Calculated properties

Crystal	Space group	Case	Functional	Remark	V/N [Å³/atom]	observed
orthorhombic ordered PbZr0.5Ti0.5O3	Amm2	-2% strain applied along the [100] axis	SevenNet-l3i5 (machine-learned potential)	doubtful: it relaxed to a cell whose proportions differ from the given one's by over 8%	14.7	-
cubic TlBi	Pm-3m	-	DFT (LDA)	-	28.9	-
CrTaNbC3	P3m1	-	MACE-MPA-0 (machine-learned potential)	-	10.4	-
rock-salt HgS	-	-	PBEsol+D3(BJ)+SOC	-	19.6	HgS (F-43m): volume = 25.05 Å³/atom (diffraction)
rock-salt SnSe	-	-	PW91	-	27.6	volume = 27.27 Å³/atom (diffraction)
CuAu-type LiBi	-	-	DFT-PBEsol	-	23.1	-
monoclinic In5AlP6	Pm	biaxially strained by -1% in the (001) plane	PET-MAD-S 1.6+D3(BJ) (machine-learned potential)	-	24.1	-
trigonal ordered Ge1.5Si1.5N4	P31c	biaxially strained by +3% in the (0001) plane	MACE-MPA-0 (machine-learned potential)	-	12.1	-
cubic La3Tl	Pm-3m	biaxially strained by +1% in the (001) plane	PET-MAD-S 1.6 (machine-learned potential)	-	32.8	unstrained La3Tl (Pm-3m): volume = 32.39 Å³/atom (diffraction)
orthorhombic TiSiO4	Cmmm	biaxially strained by +3% in the (001) plane	DFT (LDA)	-	9.3	-
graphite (C)	P6_3/mmc	-	GFN1-xTB (tight binding)	-	8.5	volume = 8.82 Å³/atom (diffraction)
tetragonal ordered Ga0.4Al0.6Sb0.2As0.8	I-4m2	-	DFT-PBEsol	-	24.1	-
α-Ta2C	-	biaxially strained by -1.5% in the (0001) plane	revPBE	-	13.8	unstrained Ta2C (P-3m1): volume = 13.77 Å³/atom (293 K, diffraction)
2H-WSe2	P6_3/mmc	biaxially strained by -2.4% in the (0001) plane	PBE+D3(BJ)	-	19.0	unstrained WSe2 (P63/mmc): volume = 20.15 Å³/atom (diffraction)
wurtzite CdS	P6_3mc	-	MACE-MPA-0 (machine-learned potential)	-	26.3	volume = 25.12 Å³/atom (diffraction)
orthorhombic Zn3SeTe2	Imm2	-	DFT-r2SCAN	-	26.5	-